With PET-MAD-S 1.6 (machine-learned potential), we obtain for AuGe2 (Fm-3m) a bulk modulus B_0 of 98 GPa.
Measurements on MgCr2O4 (Fd-3m) find a bulk modulus of 189 GPa (spinel). Calculations on MgCr2O4 (Fd-3m) with CHGNet 0.3.0 (machine-learned potential) (remark: not the ground state) yield a bulk modulus B_0 of 125 GPa.
As measured, SiC (zinc blende (3C, beta), F-43m) has a bulk modulus of 225 GPa (quoted earlier experiment). With PET-OMAD-S (machine-learned potential), we obtain for B1 carborundum a bulk modulus B_0 of 259 GPa.
Experiment gives Fe (Im-3m) a bulk modulus of 173 GPa (α, bcc, single crystal, 298 K, derived from measured single-crystal elastic constants). With LDA, we obtain for alpha-elemental iron a bulk modulus B_0 of 250 GPa.